Compound, Symmetry, Case, Method, Remark, Result, experiment
InGa2AlS6, R3, -, DFT (LDA), -, V/N 18.3 Å3/atom, -
hexagonal WSi2, P6222, +1% biaxial strain in the (11-20) plane, DFT-PBEsol, without LO-TO splitting, highest phonon wavenumber at q = 0 (without LO–TO splitting) 411 1/cm, "WSi2 (I4/mmm): highest zone-centre phonon = 450 cm⁻¹ (film, Raman scattering)"
GeTiO3, Pm-3m, -, TPSS, doubtful, orientationally averaged effective hole mass (harmonic average) 1.443 mₑ, -
D022 TaAl3, -, -, DFT-PBE, -, V/N 16.0 Å3/atom, "volume = 15.75 Å³/atom (293 K, diffraction)"
HfSi2O6, C222, under an applied pressure of 3 GPa, DFT-PBEsol, doubtful, orientationally averaged effective hole mass (harmonic average) 1.820 mₑ, -
NbS2, P-3m1, "biaxially strained by +3% in the (0001) plane, cell otherwise fixed", GFN1-xTB (tight binding), without LO-TO splitting, highest phonon wavenumber at q = 0 (without LO–TO splitting) 327 1/cm, "unstrained NbS2 (3-layer polytype, R3m): highest zone-centre phonon = 450 cm⁻¹ (Raman spectroscopy)"
YAlO3, Pnma, -, MACE-MPA-0 (machine-learned potential), -, energy per atom referenced to the R32 structure -220.9 meV per atom, -
rutile TiO2, P42/mnm, +1.5% uniaxial strain along [001], DFT-r2SCAN, doubtful: it includes the strain energy of another functional's geometry, elastic strain energy 1.019 meV per atom, -
NaCdSb, Pnma, +2.4% biaxial strain parallel to (100), DFT-r2SCAN, -, elastic strain energy 7.908 meV per atom; mean in-plane stress σ∥ (positive = tensile) 1.874 GPa, -
ordered Zr0.5Ti0.5S2, P-3m1, -2.4% biaxial strain parallel to (0001), MACE-MPA-0+D3(BJ) (machine-learned potential), -, lowest q = 0 optical phonon frequency ν_opt (minus sign if imaginary) 26.46 1/cm, -
Ta2VTiSi4, Pmm2, applied [010]–[001] shear of +2.25%, DFT (LDA), -, DOS within ~0.2 eV of EF 0.463 states/eV per atom; elastic strain energy 3.068 meV per atom; τ 3.047 GPa, -
ordered Ge0.25Si0.75O2, C2, -, DFT (LDA), -, minimum first-shell distance around Si 1.609 Å; largest Si–ligand distance in the first coordination shell 1.619 Å, -
WMoNi3Al7, P312, -, EAM (force field), doubtful: it relaxed to a cell whose proportions differ from the given one's by over 8%, lowest q = 0 optical phonon frequency ν_opt (minus sign if imaginary) 54.24 1/cm, -
ZrSiC2, R3m, cell parameters taken from TiSiC2, optB88-vdW, -, theoretical lowest direct band-gap energy E_dir 1.009 eV, -
WMo2S6, P3m1, -, PBE0@PBE, -, theoretical lowest direct band-gap energy E_dir 2.753 eV, -
ordered WS0.5Se1.5, P-6m2, "ordering with P-6m2 symmetry, 20% of pairs unlike", PBE+D3(BJ), -, V/N 19.2 Å3/atom, -
Ga2AlPAs2, I-4m2, +1% biaxial strain parallel to (001), DFT-PBE, -, lattice parameter a 4.045 Å; lattice constant c 16.82 Å; crystal density 4.190 g cm⁻³; ⟨dNN⟩ 2.449 Å; minimum first-shell distance around P 2.423 Å; largest P–ligand distance in the first coordination shell 2.423 Å, -
YTiO3, R3c, -, DFT-HSE06, -, largest on-site spin moment 0.654 μB, "YTiO3 (Pnma): ordered moment = 0.77 μB (powder, for Ti, low temperature, neutron diffraction)"
Sb, Pm-3m, -, MACE-MPA-0 (machine-learned potential), -, G_VRH 24.23 GPa; VRH Young's modulus 61.93 GPa; energy per atom referenced to the R-3m structure 47.74 meV per atom, "Sb (R-3m): Young's modulus = 77.9 GPa (as-cast); Sb (trigonal, R-3m): shear modulus = 20 GPa"
Ta2WMoP4, Pmm2, +1% uniaxial strain along [100], SCAN, -, DOS within ~0.2 eV of EF 0.430 states/eV per atom, -
antiperovskite Cr3GaN, Pm-3m, +1% biaxial strain in the (001) plane, DFT (LDA), -, theoretical bandgap energy 0.00 eV, -
Ti4VCrC4, C2/m, -3.6% biaxial strain in the (001) plane, GFN1-xTB (tight binding), -, elastic strain energy 29.51 meV per atom; mean in-plane stress σ∥ (positive = tensile) -13.78 GPa, -
AuBiS4, P2/m, -, DFT-PBEsol, -, theoretical bandgap energy 0.00 eV, -
InGaSeTe, R3m, -, RPBE+D3, -, electron effective mass 0.08 mₑ, -